Simulation summary

We ran PW91 on the (001) α-cristobalite silica surface (P41212, No. 92) (t_film = 8.8 Å) (remark: doubtful: it includes the strain energy of another functional's geometry) and found that its surface energy is 1.9 J/m². When SiO2 (amorphous) is measured, the mean surface energy is 0.27 J/m² (surface enthalpy). We ran HSE06@PBE on a sheet of WMoS3Se (Cm) (1 layer) (remark: doubtful) and found that its electron affinity is 3.8 eV. We ran PBE+D3(BJ) on Ga substituting for Sn in 1T-SnSe2 (P-3m1) (1 in 9) (remark: doubtful: the moment doesn't fit the electron count, so bands are partly filled on this k-mesh) and found that its net spin moment of the cell is 0.750 μB and its largest spin moment on one atom is 0.077 μB. We ran LDA on Cd2TiSnO6 (R3, No. 146) and found that its hole mass (harmonic mean over directions) is 1.185 m_e. When a (100) slab of zirconium silicate (ZrSiO4) (I-4m2, No. 119) (t_film = 5.6 Å) is calculated with GGA-PBE, the computed smallest direct gap is 3.163 eV. We ran AM05 on the (11-20) ordered Cd0.5Zn0.5Se surface (R3m, No. 160) (t_film = 4.1 Å) and found that its computed band gap is 2.5 eV. As measured, bulk Cd0.5Zn0.5Se (alloy, F-43m) has a band gap of 2.1 eV (experimental value quoted from Adachi's 2009 compilation). We ran SevenNet-l3i5 (machine-learned potential) on the (11-20) surface of w-BN (P63mc) (7.6 Å film) and found that its surface energy is 2.0 J/m². We ran HSE on a (001) slab of Sc2SnO5 (~10 Å thick, indexed on the ordered crystal's axes, outermost O replaced by Se) and found that its computed smallest direct gap is 0.763 eV. When Nb4C5 (I4/m, No. 87) is calculated with GGA-PBE, the formation energy is -0.1 eV per atom. We ran GGA-PBEsol on the (10-10) PbSn2SSe2 surface (P-3m1, No. 164) (t_film = 10.9 Å) and found that its ionization energy is 4.6 eV. When delta3-molybdenum mononitride is calculated with GGA-PBEsol, the lattice constant a is 5.683 Å and the lattice constant c is 5.609 Å. Experimentally, it has a = 5.725, c = 5.608 Å (hexagonal, superstructure cell with doubled axes). We ran PBE+D3(BJ) on a sheet of Ge2AsP (Cm) (1 layer) and found that its formation energy is 0.1 eV per atom.